Computed values

compound & space group & system & lab value & theory & remark & result \\
\hline
ordered Ta$_{0.5}$Nb$_{0.5}$Mo$_{6}$ & No. 148 & - & - & r²SCAN & - & unit-cell parameter a 11.85 Å; c 5.503 Å; D$_{calc}$ 10.61 g cm⁻³; average nearest-neighbor distance 2.721 Å; shortest Ta nearest-neighbour distance 2.751 Å; maximum first-shell bond length around tantalum 2.764 Å \\
CuAl2O4 & Fd-3m & - & a = 8.09 Å (H1_1 (spinel type), diffraction), density 4532 kg/m³ (293 K) & GGA-PBEsol & - & unit-cell parameter a 8.084 Å; D$_{calc}$ 4.564 g cm⁻³; average nearest-neighbor distance 1.918 Å; shortest O nearest-neighbour distance 1.913 Å; maximum first-shell bond length around oxygen 1.949 Å \\
gamma-InSe & - & -1.2% biaxial strain in the (10-10) plane & unstrained InSe (rhombohedral, R3m): a = 4.015 Å, density 5.53 g/cm³ & HSE06+D3 & - & unit-cell parameter a 4.033 Å; c 25.39 Å; D$_{calc}$ 5.447 g cm⁻³; average nearest-neighbor distance 2.633 Å; shortest Se nearest-neighbour distance 2.632 Å; maximum first-shell bond length around selenium 2.640 Å \\
WPt$_{4}$Ag$_{3}$ intermetallic & No. 139 & - & - & r²SCAN & - & unit-cell parameter a 4.029 Å; c 15.76 Å; D$_{calc}$ 16.72 g cm⁻³; average nearest-neighbor distance 2.750 Å \\
TaNb3AsP3 & Cm & - & - & r²SCAN & - & unit-cell parameter a 11.99 Å; cell length b 3.354 Å; c 6.751 Å; D$_{calc}$ 7.998 g cm⁻³; average nearest-neighbor distance 2.544 Å; conventional unit cell angle β 106.3 deg \\
Mn$_{2}$Fe$_{3}$Pt$_{2}$Ni intermetallic & No. 25 & at 3 GPa & - & r²SCAN & not the ground state & unit-cell parameter a 3.494 Å; cell length b 5.521 Å; c 5.529 Å; D$_{calc}$ 11.31 g cm⁻³; average nearest-neighbor distance 2.601 Å; shortest Fe nearest-neighbour distance 2.588 Å \\
triclinic CuWO$_{4}$ & No. 2 & +1.2% biaxial strain in the (001) plane & CuWO4 (triclinic cuproscheelite, P-1): a = 4.709, b = 5.845, c = 4.884 Å (powder x-ray diffraction, on the paper's own axes); unstrained CuWO4 (P-1): density 7.5 g/cm³ (298 K) & r²SCAN & - & unit-cell parameter a 4.748 Å; cell length b 4.955 Å; c 5.814 Å; D$_{calc}$ 7.647 g cm⁻³; average nearest-neighbor distance 1.858 Å; shortest W nearest-neighbour distance 1.788 Å \\
Sr2InBi5 & I4/mmm & started as I4/mmm & - & r²SCAN & - & unit-cell parameter a 7.142 Å; c 9.991 Å; D$_{calc}$ 8.699 g cm⁻³; average nearest-neighbor distance 3.552 Å; shortest Bi–X distance (X any atom) 3.552 Å \\
Sn$_{5}$SSe$_{5}$Te$_{4}$ & No. 156 & +2% biaxial strain in the (0001) plane & - & r²SCAN+D3(BJ) & - & unit-cell parameter a 3.996 Å; c 31.28 Å; D$_{calc}$ 5.876 g cm⁻³; average nearest-neighbor distance 2.805 Å; shortest Te nearest-neighbour distance 2.907 Å; maximum first-shell bond length around tellurium 2.924 Å \\
infinite-layer SrCuO$_{2}$ & - & - & a = 3.928, c = 3.433 Å; SrCuO2 (Cmcm): density 5.32 g/cm³ (single crystal, X-ray density) & r²SCAN & - & unit-cell parameter a 3.916 Å; c 3.453 Å; D$_{calc}$ 5.745 g cm⁻³; average nearest-neighbor distance 2.121 Å \\
Sc5Co4Pd & P4/mmm & -3% biaxial strain in the (001) plane & - & r²SCAN & - & unit-cell parameter a 3.000 Å; c 16.64 Å; D$_{calc}$ 6.288 g cm⁻³; average nearest-neighbor distance 2.671 Å; shortest Pd nearest-neighbour distance 2.858 Å; maximum first-shell bond length around palladium 3.498 Å \\
Sn2Ge2SeSTe2 & Pm & - & - & HSE & - & unit-cell parameter a 7.208 Å; cell length b 4.162 Å; c 7.645 Å; D$_{calc}$ 5.713 g cm⁻³; average nearest-neighbor distance 2.772 Å; conventional unit cell angle β 108.4 deg \\